Computed values

LiSbO<sub>2</sub> (No. 51), (001) biaxial strain, ε = +1% by TPSS => calculated E<sub>g</sub> (direct) 2.163 eV
Ti<sub>7</sub>CN<sub>6</sub> (No. 166), uniaxial [0001] strain of +2.4% by PBE => average lateral strain -0.566 %
FeCuSeTe (No. 25) by rev-vdW-DF2 => lattice parameter a 3.883 Å, b-axis lattice constant 3.885 Å, c-axis lattice parameter 5.707 Å, density ρ 6.287 g/cm³, mean nearest-neighbour distance 2.460 Å, shortest Se–neighbor distance in the first coordination shell 2.417 Å
AlSc<sub>2</sub>Y<sub>2</sub>N<sub>5</sub> (No. 8) by LAK => hole eff. mass (directional harmonic avg.) 0.615 m₀
GeSi<sub>7</sub> (No. 121), (001) biaxial strain, ε = -1% by GFN1-xTB (tight binding) => cell volume per atom 22.1 Å³ per atom
niobium(V) oxide (No. 25) by PBE => conduction-band effective mass 0.58 m₀; vs experimental value: Nb2O5 (α): electron mass = 4 m_e (oxygen-deficient, n-type, Seebeck effect)
SnZrSe<sub>4</sub>, 2D form, both in-plane lattice constants changed by -1.2% by PBEsol => DOS within ~0.2 eV of E<sub>F</sub> 0.199 states/eV per atom, strain energy per atom 2.809 meV per atom, mean normal membrane stress (tension positive) -0.918 N/m
NiAs-type molybdenum mononitride (No. 194), uniaxial [1-100] strain of +1.5% by PET-MAD-S 1.6 (machine-learned potential) => cell volume per atom 10.1 Å³ per atom; vs experimental value: unstrained MoN (P63mc): volume = 10.01 Å³/atom (diffraction)
manganese chromite (No. 216) by PBEsol => ΔE<sub>f</sub> -1.86 eV atom⁻¹
Al<sub>3</sub>Cu (No. 12), +2.4% uniaxial deformation along [100], cell otherwise fixed by MACE-MPA-0 (machine-learned potential) => lowest optical-branch frequency at the BZ center (negative for an imaginary mode) 61.69 cm-1
AlCl3 (C2/m), +0.75% biaxial strain in the (001) plane by PBE+D3(BJ) => lattice parameter a 5.988 Å, b-axis lattice constant 10.37 Å, c-axis lattice parameter 6.184 Å, density ρ 2.431 g/cm³, mean nearest-neighbour distance 2.337 Å, shortest Cl–neighbor distance in the first coordination shell 2.337 Å; vs experimental value: AlCl3 (C2/m): a = 5.914, b = 10.234, c = 6.148 Å (diffraction structure refinement, on the paper's own axes); unstrained AlCl3 (C2/m): density = 2.44 g/cm³ (288 to 298 K)
Pt<sub>3</sub>SrO<sub>6</sub> (No. 65) by vdW-DF => DOS within ~0.2 eV of E<sub>F</sub> 0.247 states/eV per atom
CrBaRbO<sub>3</sub> (No. 64) by r2SCAN => magnetic moment 0.50 Bohr magnetons per atom
VNbC2 (P-6m2) by PET-OMat-S (machine-learned potential) => C<sub>44</sub> 72.88 GPa, Hill-averaged Poisson ratio 0.319, polycrystalline longitudinal sound velocity 8.236 km/s, shear sound speed (polycrystalline) 4.244 km/s, Debye temperature Θ<sub>D</sub> from the average sound velocity 646.9 K
Hf2ZrSiO8 (I-4m2), -0.75% biaxial strain in the (001) plane by PBEsol => lattice parameter a 6.673 Å, c-axis lattice parameter 6.415 Å, density ρ 7.026 g/cm³, mean nearest-neighbour distance 1.838 Å, shortest O–neighbor distance in the first coordination shell 1.655 Å, strain perpendicular to the (001) plane 0.509 %
CoRuSi<sub>4</sub> (No. 166) by PBEsol => lattice parameter a 3.739 Å, c-axis lattice parameter 20.24 Å, density ρ 5.537 g/cm³, mean nearest-neighbour distance 2.303 Å
Ru<sub>2</sub>CaSrO<sub>6</sub> (No. 123), at 4 gigapascals by MACE-MPA-0 (machine-learned potential) => cell volume per atom 12.1 Å³ per atom
InB<sub>2</sub>As<sub>3</sub> (No. 164) by PBE+D3(BJ) => ΔE<sub>f</sub> 0.26 eV atom⁻¹
MoWSe<sub>4</sub>, 2D form by LDA => ionization potential (IP) 5.47 eV
Ni<sub>3</sub>CoSi<sub>8</sub> (No. 221) by MS2 (remark: doubtful) => DOS within ~0.4 eV of E<sub>F</sub> 0.151 states/eV per atom
CdZn3S2Se2 (P3m1), -2.4% uniaxial strain along [1-100] by PBE => lattice parameter a 3.950 Å, c-axis lattice parameter 13.36 Å, density ρ 4.799 g/cm³, mean nearest-neighbour distance 2.428 Å, shortest Se–neighbor distance in the first coordination shell 2.450 Å, distance from Se to its farthest first-shell neighbor 2.597 Å
Al<sub>4</sub>Cu (No. 68), at 5 gigapascals by PBE => calculated energy gap 0.00 eV
Al<sub>2</sub>CrN<sub>3</sub> (No. 59) by revPBE (remark: not the ground state) => magnetic moment 0.43 Bohr magnetons per atom
Al<sub>2</sub>GaYN<sub>4</sub> (No. 156) by PET-OMat-S (machine-learned potential) => lowest optical-branch frequency at the BZ center (negative for an imaginary mode) 66.75 cm-1
indium fluoride (No. 221) by HSE06@PBE => calculated E<sub>g</sub> (direct) 6.432 eV; vs experimental value: InF3 (R-3c): band gap = 8.2 eV
V<sub>4</sub>Dy<sub>2</sub>Sr<sub>2</sub>O<sub>11</sub> (No. 65) by PBE+U => lattice parameter a 8.142 Å, b-axis lattice constant 15.48 Å, c-axis lattice parameter 3.767 Å
hexagonal germania, uniaxial [11-20] strain of +0.75% by PBE => lattice parameter a 5.093 Å, c-axis lattice parameter 5.760 Å, density ρ 4.010 g/cm³, mean nearest-neighbour distance 1.767 Å, shortest O–neighbor distance in the first coordination shell 1.767 Å, distance from O to its farthest first-shell neighbor 1.772 Å; vs experimental value: unstrained GeO2 (trigonal, C8 type, P3121): a = 4.972, c = 5.684 Å, density = 4.23 g/cm³
Cd5S4Se (Imm2), +1.2% uniaxial strain along [001] by Stillinger-Weber (force field) => cell volume per atom 25.5 Å³ per atom
PdIrMn<sub>2</sub> (No. 123) by r2SCAN => ΔE<sub>f</sub> -0.42 eV atom⁻¹
GaAgPtMg (No. 216), at 8 gigapascals by PBE => cell volume per atom 15.6 Å³ per atom
SnCdCu<sub>2</sub>O<sub>4</sub> (No. 164), at 2 gigapascals by PBE+D3(BJ) => volume change -3.453 %
Mg<sub>3</sub>SeTe<sub>2</sub> (No. 44), (010) biaxial strain, ε = +1.5% by r2SCAN => calculated energy gap 2.74 eV